Computed values

We ran SevenNet-l3i5 (machine-learned potential) on orthorhombic LiGaVS4 in Imma (biaxially strained by +3% in the (100) plane) and found that its atomic volume is 19.4 A^3/atom.
When hexagonal WS2 (tungsten disulfide) in P6_3/mmc (+2% uniaxial deformation along [11-20]) is calculated with LDA, the atomic volume is 17.3 A^3/atom. When unstrained WS2 (P63/mmc) is measured, the volume is 17.68 Å³/atom (diffraction).
When cubic Sr2TiGeO6 in Fm-3m is calculated with LDA (remark: doubtful), the average electron effective mass is 1.50 m_0.
We ran PET-OMat-S (machine-learned potential) on 2H-copper aluminum oxide in P6_3/mmc ((0001) biaxial strain, ε∥ = -3.6%, ε⊥ = 0) and found that its E(ε) − E(0) is 33.02 meV per atom and its average in-plane stress (σxx + σyy)/2 (tensile > 0) is -15.39 GPa.
When Co3PbN in Pm-3m is calculated with PET-OMat-S (machine-learned potential), the bulk modulus B is 145 GPa.
We ran PBEsol on wurtzite magnesium oxide in P6_3mc and found that its theoretical density is 2.824 g cm⁻³, its mean nearest-neighbour distance is 1.975 Å, its unit-cell edge length a is 3.302 Å, its lattice parameter c is 5.019 Å and its mean bond length between the Mg site and its 4 nearest neighbours is 1.980 Å. In the lab, MgO (rock salt, Fm-3m) shows a density of 3.579 g/cm³ (293 K, bulk density).
When orthorhombic ordered Hf0.5Ti0.5O2 in Pmc2_1 is calculated with PBEsol, the atomic volume is 18.3 A^3/atom.
We ran PET-MAD-S 1.6 (machine-learned potential) on rhombohedral HgSnN2 in R3m (+2.4% [11-20] uniaxial strain, lateral dimensions fixed) and found that its E(ε) − E(0) is 4.265 meV per atom and its applied uniaxial stress (σ > 0 for tension) is 3.415 GPa.
We ran MACE-MPA-0 (machine-learned potential) on TiNiSi2 in P4/mmm (+1% uniaxial strain along [001]) and found that its E(ε) − E(0) is 0.630 meV per atom and its applied uniaxial stress (σ > 0 for tension) is 1.628 GPa.
When tetragonal InScNiO4 in I4mm is calculated with PBEsol, the theoretical density is 6.186 g cm⁻³, the mean nearest-neighbour distance is 1.931 Å, the unit-cell edge length a is 3.663 Å, the lattice parameter c is 11.30 Å and the mean radius of the first coordination shell around the indium site is 2.049 Å.
When rhombohedral ordered Al1.5Ga0.5S3 in R3 (+0.75% uniaxial deformation along [0001]) is calculated with PBE, the minimum optical phonon frequency ω_min at the Γ point (imaginary modes negative) is 106.6 cm^-1, the average ε∞ is 8.039, the long-wavelength index of refraction (isotropic average) is 2.835 and the refractive index difference ne − no is 0.042.
We ran PBE+D3(BJ) on 1T-hafnium disulfide in P-3m1 (biaxially strained by -0.8% in the (0001) plane) and found that its unit-cell edge length a is 3.569 Å, its lattice parameter c is 5.773 Å, its theoretical density is 6.325 g cm⁻³, its mean nearest-neighbour distance is 2.530 Å, its shortest Hf–neighbor distance in the first coordination shell is 2.530 Å and its longest center-to-vertex distance in the Hf coordination polyhedron is 2.530 Å. When unstrained HfS2 (P-3m1) is measured, the density is 6.03 g/cm³. When unstrained HfS2 (octahedral coordination, P-3m1) is measured, a = 3.635, c = 5.837 Å.
When La2RuVO6 in P4/mmm is calculated with PBE, the near-Fermi-level density of states (DOS, window half-width ≈ 0.2 eV) is 0.480 states/eV per atom, the spin polarization near the Fermi level is 68.53 % and the largest local spin magnetic moment μ_spin is 1.023 μB.
We ran r2SCAN+rVV10 on trigonal Pb2Bi2Se5 in P-3m1 (biaxially strained by +2% in the (0001) plane) and found that its atomic volume is 29.4 A^3/atom.
When rhombohedral ScBi2FeO6 in R3 (shear strain of +4.5% between the [11-20] and [0001] directions) is calculated with LDA+U (remark: not the ground state), the largest local spin magnetic moment μ_spin is 4.071 μB.
We ran MACE-MPA-0+D3(BJ) (machine-learned potential) on B4N3P in P-6m2 and found that its isotropic shear modulus μ (Hill approximation) is 57.50 GPa, its Young's modulus E in the Hill approximation is 154.0 GPa, its elastic stiffness coefficient c11 is 675.6 GPa, its elastic stiffness coefficient c12 is 396.9 GPa, its elastic stiffness coefficient c13 is -10.53 GPa and its elastic stiffness coefficient c33 is 91.71 GPa.
We ran PBEsol on LiV2O4 spinel (-4.5% [001] uniaxial strain, lateral dimensions fixed) and found that its near-Fermi-level density of states (DOS, window half-width ≈ 0.4 eV) is 0.609 states/eV per atom, its spin polarization near the Fermi level is 54.23 %, its largest local spin magnetic moment μ_spin is 0.836 μB, its E(ε) − E(0) is 13.20 meV per atom and its applied uniaxial stress (σ > 0 for tension) is -9.710 GPa.
We ran PET-OMat-S (machine-learned potential) on Cd2SeTe in P3m1 (+3% biaxial strain in the (0001) plane, other dimensions held) and found that its minimum optical phonon frequency ω_min at the Γ point (imaginary modes negative) is 34.62 cm^-1.
We ran optB88-vdW on WMoS4 in Pmma (on the lattice of WMoSe4) and found that its directionally averaged hole effective mass (harmonic mean) is 0.806 m_0.
When trigonal BaCa2F6 in P-3m1 (biaxially strained by +0.8% in the (0001) plane) is calculated with PBEsol, the E(ε) − E(0) is 0.384 meV per atom and the average in-plane stress (σxx + σyy)/2 (tensile > 0) is 0.862 GPa.
We ran PBEsol on AgMg2GaSe4 in Pmn21 and found that its atomic volume is 25.3 A^3/atom.
We ran PET-MAD-S 1.6 (machine-learned potential) on rhombohedral ordered Sn0.125Ge0.125Si0.75 in R3m (under 1 GPa pressure) and found that its atomic volume is 21.8 A^3/atom.
We ran vdW-DF2 on monoclinic NbWSe4 in C2/m ((100) biaxial strain, ε∥ = +2%, ε⊥ = 0) (remark: doubtful) and found that its near-Fermi-level density of states (DOS, window half-width ≈ 0.4 eV) is 0.473 states/eV per atom.
We ran r2SCAN on Zr3Sn in Fm-3m (+3% uniaxial strain along [111]) and found that its near-Fermi-level density of states (DOS, window half-width ≈ 0.2 eV) is 1.516 states/eV per atom, its mean Fermi speed is 2.161 10⁵ m/s, its E(ε) − E(0) is 7.605 meV per atom and its applied uniaxial stress (σ > 0 for tension) is 3.683 GPa.